DFT results

compound & space group & case & functional & result & lab value \\
\hline
hexagonal Nb3Te4 & P6_3/m & - & r²SCAN & lattice constant a 10.80 Å; lattice constant c 3.666 Å & a = 10.671, c = 3.647 Å (diffraction) \\
orthorhombic Cd2Sr(110) slab & Imma & thickness t = 8.5 Å & WC & calculated band gap 0.0 eV & - \\